Calculations on BaEu2Cu6Al3 [C2/m] with DFT-PBEsol yield an avg. distance from Ba to its 14 NNs of 3.376 Å and an avg. distance from Eu to its 14 NNs of 3.356 Å.

With HSE06+D3, we obtain for an atomically thin sheet of monoclinic TiSn3S8 [P2/m, #10] (2-layer-thick film) a calculated electronic band gap of 1.34 eV.

With mTASK, we obtain for the point defect Ca_Y in β-yttrium pyrosilicate (1 of 6 replaced) a net spin magnetization integrated over the cell of 1 μB and a highest spin magnetic moment among all atomic sites of 0.284 μB.

With hybrid DFT (HSE06), we obtain for the point defect Vac_Si[0] (site 2 of 5) in orthorhombic SnSi5CGe5 [Pmm2, #25] (supercell size: 48 atoms) an average DOS within approximately ±0.4 eV of the Fermi level of 0.135 states/eV per atom.

With MS-PBEl, we obtain for the tetragonal YScAs (100) surface [P4/nmm, #129] (10.2 Å thick film) an average DOS within approximately ±0.2 eV of the Fermi level of 0.996 states/eV per atom.

Calculations on the orthorhombic In3Ga2P5 (010) surface [Imm2, #44] (10.1 Å thick film) with DFT-PBEsol yield a surface energy σ of 0.74 J m-2.

With DFT (r2SCAN), we obtain for the trigonal MgCd2Zn3S6 (10-10) surface [P31m, #157] (11.7 Å thick film) an E_vac − E_CBM of 3.66 eV.

With DFT (r2SCAN), we obtain for ScPd [Cmcm] a cell volume per atom of 18.6 Å³ per atom. In the lab, ScPd (Pm-3m) shows a volume of 17.69 Å³/atom (diffraction).

Calculations on a neutral La vacancy (site 3 of 4) in La9ScSn2 [P4/mmm] (24-atom cell) with DFT-PBEsol yield an average DOS within approximately ±0.4 eV of the Fermi level of 1.349 states/eV per atom.

With GAM, we obtain for the point defect Pt_Rh in a sheet of RhAlCl6 (1 of 4 replaced) a calculated HOMO-LUMO gap of 0.764 eV.

With DFT (r2SCAN), we obtain for the point defect Nb_Ti (8-fold site) in orthorhombic Ti6MoCo5 [Immm, #71] (1 of 12 replaced) an average DOS within approximately ±0.4 eV of the Fermi level of 0.597 states/eV per atom, a spin polarisation of the electronic states near the Fermi level of 56.89 %, a net spin magnetization integrated over the cell of 7.009 μB and a highest spin magnetic moment among all atomic sites of 1.282 μB.

With r2SCAN+SOC, we obtain for the (11-20) surface of Hf2ZrC2N [P-3m1] (9.8 Å film) (remark: doubtful: it includes the strain energy of another functional's geometry) a surface energy σ of 3.49 J m-2.

Calculations on the monoclinic Cd2OS (010) surface [Cm, #8] (3.9 Å thick film) with hybrid DFT (HSE06) yield a calculated electronic band gap of 2.99 eV.

Calculations on the (10-10) surface of Sc4Pd2CuIn [R-3m] (6.8 Å film) with DFT (r2SCAN) yield a surface energy σ of 1.40 J m-2.

Calculations on the (0001) surface of Sc3Ga [P63/mmc] (9.8 Å film) with DFT (r2SCAN) yield a surface energy σ of 1.30 J m-2.

Calculations on orthorhombic Zr3B4 [Immm, #71] with SevenNet-0 (machine-learned potential) yield a bulk modulus of 179 GPa.

With rVV10, we obtain for orthorhombic AtBr2Cl [Cmc2_1, #36] an electron band mass of 0.48 m0.

Calculations on the point defect C_O (next to 4 Ca) in cubic pyrochlore calcium pyroniobate (1 of 28 replaced) with hybrid DFT (HSE06) yield a calculated HOMO-LUMO gap of 0.497 eV, a net spin magnetization integrated over the cell of 2 μB and a highest spin magnetic moment among all atomic sites of 0.761 μB.

Calculations on the point defect Co_Mn[0] in monoclinic MnCoNi6 [C2/m, #12] (supercell size: 32 atoms) with DFT (r2SCAN) yield an average DOS within approximately ±0.4 eV of the Fermi level of 0.898 states/eV per atom, a spin polarisation of the electronic states near the Fermi level of -66.56 %, a net spin magnetization integrated over the cell of 37.82 μB and a highest spin magnetic moment among all atomic sites of 3.634 μB.

Calculations on monoclinic CuAg4Au3Al [Cm, #8] with DFT (r2SCAN) yield a calculated electronic band gap of 0.00 eV.

With DFT-PBEsol, we obtain for a (001) surface slab of CaLaSi2 (thickness t ≈ 13 Å (ordered-cell indices), Ga substitution at the outermost Si sites) a work function Φ of 4.06 eV.

With MACE-MPA-0 (machine-learned potential), we obtain for Sc2AsSe [R-3m] a Hill shear modulus of 51.01 GPa, a Young's modulus E in the Hill approximation of 123.6 GPa, an elastic modulus C11 of 137.5 GPa, an elastic modulus C12 of 34.93 GPa, an elastic modulus C13 of 45.04 GPa and an elastic modulus C33 of 119.0 GPa.

With DFT (r2SCAN), we obtain for the tetragonal Cs4CrTe4 (110) surface [I-42m, #121] (15.9 Å thick film) a net magnetic moment μ of 0.22 Bohr magnetons per atom.

Calculations on the tetragonal BaAgGa3 (100) surface [I4mm, #107] (6.7 Å thick film) with DFT (r2SCAN) yield a calculated electronic band gap of 0.00 eV.